Simulation summary

compound & space group & system & theory & remark & result & measured \\
\hline
Y2Sc2InN5 & I4mm & +2% biaxial strain in the (001) plane, other dimensions held & DFT-PBEsol & - & E_strained − E_unstrained 12.73 meV per atom; mean in-plane stress σ∥ (positive = tensile) 7.700 GPa & - \\
ScLaBiFeO6 & R3 & +2.4% biaxial strain in the (0001) plane & DFT-PBEsol & - & out-of-plane strain ε⊥ for the (0001) orientation -2.422 % & - \\
W2Mo2Se7Te & P3m1 & - & GFN1-xTB (tight binding) & - & bulk modulus B0 54 GPa & - \\
aluminum orthophosphate & I-4 & - & DFT-PBEsol & - & lattice parameter a 5.051 angstrom; c lattice constant 7.417 angstrom; theoretical density 2.140 g/cm3 & AlPO4 (phase not stated): density = 2.59 g/cm³ (288 to 298 K) \\
rock-salt KCl & Fm-3m & - & DFT-PBE & doubtful; without LO-TO splitting & highest Γ-point phonon frequency 126 cm^-1 & highest zone-centre phonon = 145.4 cm⁻¹ \\
Fe5Co4Mn & P4/mmm & - & DFT-PBEsol & - & theoretical density 8.674 g/cm3; average nearest-neighbor distance 2.416 angstrom; lattice parameter a 2.793 angstrom; c lattice constant 13.99 angstrom; mean distance d_avg of the 12 nearest atoms from the Mn site 2.538 angstrom & - \\
ordered Cd0.75Hg0.25Se & R3m & - & DFT (LDA) & - & formation enthalpy -0.45 eV/atom & - \\
ordered Hf0.5Ti0.5Se2 & P-3m1 & +2% uniaxial strain along [11-20] & r²SCAN+D3(BJ) & doubtful: the gap is so narrow that the bands may be crossed or inverted & computed bandgap energy 0.10 eV & - \\
ordered Ta0.5Nb0.5P & Imm2 & +1% biaxial strain in the (001) plane & DFT-r2SCAN & - & computed bandgap energy 0.00 eV & - \\
aluminium tantalate & Pbcn & -0.5% biaxial strain in the (001) plane & DFT-HSE06 & - & computed bandgap energy 4.92 eV & - \\
RbVCl3 & P63/mmc & +2.25% biaxial strain in the (0001) plane & MACE-MPA-0 (machine-learned potential) & - & E_strained − E_unstrained 2.347 meV per atom; mean in-plane stress σ∥ (positive = tensile) 0.502 GPa & - \\
Ti6BSi2 & P-62m & +1.5% shear strain between [1-100] and [0001] & PW91 & - & total density of states (TDOS) at EF 0.609 states/eV per atom & - \\
ordered W0.75Mo0.25S0.5Se1.5 & P3m1 & - & r²SCAN+rVV10 & - & effective mass of electrons 0.51 m_0 & - \\
ordered InGa0.5Al0.5Se3 & R3 & - & MACE-MPA-0 (machine-learned potential) & - & bulk modulus B0 61 GPa & - \\
BiInSe3 & - & sheet, +0.75% biaxial strain in its plane & MACE-MPA-0 (machine-learned potential) & without LO-TO splitting & highest Γ-point phonon frequency 214 cm^-1 & - \\
Ta3NbS8 & - & sheet, +3% biaxial strain in its plane & DFT-r2SCAN & without LO-TO splitting & highest Γ-point phonon frequency 392 cm^-1 & - \\
ordered Sn0.625Si0.375 & Cm & +2.25% shear strain between [010] and [001] & PET-MAD-S 1.6 (machine-learned potential) & - & E_strained − E_unstrained 1.329 meV per atom; shearing stress (τ) 0.643 GPa & - \\
monoclinic zirconium oxide & P2_1/c & -1.5% biaxial strain in the (001) plane & DFT-PBE & - & longest Zr–X distance (X = first-shell neighbor) 2.295 angstrom; out-of-plane strain ε⊥ for the (001) orientation 1.462 % & - \\
ScB2N3 & Amm2 & - & rev-vdW-DF2 & - & V/N 9.4 A^3/atom & - \\
lithium metaarsenite & R-3m & - & DFT-PBE & - & theoretical density 4.351 g/cm3; average nearest-neighbor distance 2.208 angstrom; lattice parameter a 3.148 angstrom; c lattice constant 15.20 angstrom; mean distance d_avg of the 6 nearest atoms from the As site 2.201 angstrom & - \\
AlB5N5P & P3m1 & - & DFT (LDA) & doubtful: it includes the strain energy of another functional's geometry & formation enthalpy -0.73 eV/atom & - \\
δ-tantalum mononitride & - & - & DFT-PBE & - & mean density of states in a window of roughly ±0.4 eV centred on EF 0.400 states/eV per atom; ω_max(Γ) of the simulation cell 434.8 cm^-1 & - \\
Mg4TiSiO8 & P3m1 & - & revPBE & - & computed minimum direct band gap 4.461 eV & - \\
YAlO3 & R-3c & - & HSE06@PBE & - & computed minimum direct band gap 7.008 eV & - \\